Simulation summary

## Ag2ZnSnS4 (I-42m)
HSE06 results
theoretical least direct gap: 1.35 eV

## BaTeF6 (Fdd2)
HSE06 results
theoretical least direct gap: 7.13 eV
theoretical band gap with spin-orbit coupling: 6.89 eV

## double perovskite Sr2ScNbO6 (P21/c, #14)
HSE06 results
theoretical least direct gap: 4.66 eV
theoretical band gap with spin-orbit coupling: 4.62 eV
density: 5.22 g/cm³
energy above competing phases: -52 meV/atom

## Ge2As2Te5 (P-3m1, #164)
HSE06 results
theoretical least direct gap: 0.60 eV

## AgCd2GaSe4 (Cm, #8)
HSE06 results
theoretical least direct gap: 0.67 eV
theoretical band gap with spin-orbit coupling: 0.64 eV
measured: AgCd2GaSe4 (phase not stated): band gap = 1.7 eV (293 K, approximate value); AgCd2GaSe4 (Pmn21): band gap = 1.7 eV (293 K, optical absorption edge)

## CsSbO3 (R-3, #148)
HSE06 results
theoretical least direct gap: 4.59 eV
theoretical band gap with spin-orbit coupling: 4.39 eV

## Ag2BeSnS4 (I-42m, #121)
HSE06 results
theoretical least direct gap: 1.47 eV

## Cu2GaAlSe4 (I-4, #82)
HSE06+D3 results
theoretical least direct gap: 1.98 eV
theoretical band gap with spin-orbit coupling: 1.93 eV
density: 5.31 g/cm³
energy above competing phases: 1 meV/atom
measured: CuAl0.5Ga0.5Se2 (alloy): band gap = 2.21 eV (single crystal, 10 K, from A exciton series, wavelength-modulated reflectivity)